DFT results

At the TM level, TiSi2O6 [#162] shows a computed smallest direct gap of 2.574 eV.
At the HISS level, Ag3NbS2TeSe [#8] shows a computed smallest direct gap of 2.762 eV.
According to HISS, In2SeMoO8 [#65] has a computed smallest direct gap of 2.809 eV.
At the B1WC level, InGa3P3As [#38] (uniaxial [001] strain of +1%) shows a computed smallest direct gap of 1.734 eV.
At the B3PW91 level, BaSrCa2O2Te2 [#156] (+3.6% (0001) biaxial strain) shows a computed smallest direct gap of 3.586 eV.
According to HISS, Sr3Bi2O4Te2 [R-3m] has a computed smallest direct gap of 2.408 eV.
According to HSE06+D3, InHBr2 [P63/mmc] has a computed smallest direct gap of 2.253 eV.
At the DFT-HSE06 level, CsAgCaH4 [I4mm] shows a computed smallest direct gap of 2.809 eV.
Measurements on Cu2GeSe3 (Imm2) find a band gap of 0.78 eV (direct) and a hole mass of 0.4 m_e. According to DFT-HSE06, Cu2GeSe3 [Cmc21] has a computed smallest direct gap of 0.766 eV and a hole mass (harmonic mean over directions) of 0.456 m_e.
At the HSE12s level, Zn2HgSeTe2 [#8] shows a computed smallest direct gap of 1.202 eV and a hole mass (harmonic mean over directions) of 0.221 m_e.
Experiment gives Si (diamond, Fd-3m) a smallest direct gap of 3.4 eV (approximate). According to r²SCAN0, Si [#11] has a computed smallest direct gap of 1.593 eV.
At the DFT-HSE06 level, OsGa3 [#136] shows a computed smallest direct gap of 1.486 eV.
According to vdW-DF-cx, AgCuAl2O4 [#187] (+0.5% (0001) biaxial strain) has a computed smallest direct gap of 1.999 eV.
In experiments on ScBr3 (R-3), the optical gap is 3.5 eV (p to d band edge, approximate, optical absorption). At the DFT (LDA) level, ScBr3 [Pm-3m] shows a computed smallest direct gap of 2.414 eV.
According to DFT-HSE06, Cd2Hg2ZnSe5 [#8] has a computed smallest direct gap of 0.835 eV and a hole mass (harmonic mean over directions) of 0.183 m_e.
According to DFT-HSE06, GeH4 [C2/c] (at 8 GPa) has a computed smallest direct gap of 6.024 eV.
According to optB88-vdW, MgVAsO2F8 [#8] has a computed smallest direct gap of 2.146 eV.
According to HSEsol, KInCl3 [#146] (+1% biaxial strain in (0001), no Poisson relaxation) has a computed smallest direct gap of 3.404 eV.
According to r²SCAN+D3(BJ), Sn2O3 [#14] (-1.5% (001) biaxial strain) has a computed smallest direct gap of 1.775 eV.
According to TM, HgZn4Se4Te [Imm2] has a computed smallest direct gap of 0.506 eV.
At the DFT-HSE06 level, Na2MgC2O6 [#166] shows a computed smallest direct gap of 5.517 eV.
When Ga0.25Al0.75N (alloy, P63mc) is measured, the band gap is 5.2 eV (film, doped, 295 K, photoluminescence). At the GLLB-SC level, ordered Ga0.25Al0.75N [#156] (uniaxial [0001] strain of +1.2%) shows a computed smallest direct gap of 5.130 eV.
According to DFT-HSE06, Cs2MoO2S2 [#15] (-1.2% (001) biaxial strain) has a computed smallest direct gap of 3.321 eV.
According to GW (G₀W₀@r²SCAN), CaInBr3 [#63] has a computed smallest direct gap of 5.112 eV.
At the DD-RSH-CAM+SOC level, MgGa2SnO6 [#164] shows a computed smallest direct gap of 3.477 eV.
According to TASK, Ba4SbICl4 [Cm] (+1.5% uniaxial strain along [010]) has a computed smallest direct gap of 3.027 eV.
At the DFT-HSE06 level, BaLi2SiTe3Se [#8] shows a computed smallest direct gap of 1.659 eV and a hole mass (harmonic mean over directions) of 0.558 m_e.
According to DFT-HSE06, Cs2TlCl3 [Immm] (-0.75% biaxial strain in the (001) plane) has a computed smallest direct gap of 5.114 eV, an energy relative to the unstrained cell of 0.341 meV/atom and a mean in-plane stress, positive in tension of -0.182 GPa.
At the DFT-HSE06 level, YSAt [#11] (lattice fixed to that of BiSAt) shows a computed smallest direct gap of 3.946 eV.
At the DFT-HSE06 level, MgCdHg4Te6 [P3m1] (+1% biaxial strain in the (0001) plane) shows a computed smallest direct gap of 0.386 eV, an energy relative to the unstrained cell of 1.578 meV/atom and a mean in-plane stress, positive in tension of 0.753 GPa.
According to BLYP, HgCd3S2Se2 [#25] (lattice fixed to that of HgMg3S2Se2) has a computed smallest direct gap of 0.397 eV.
According to DFT-HSE06, SnSi5 [#119] (+3.6% axial strain along [110] at fixed cross-section) has a computed smallest direct gap of 0.831 eV.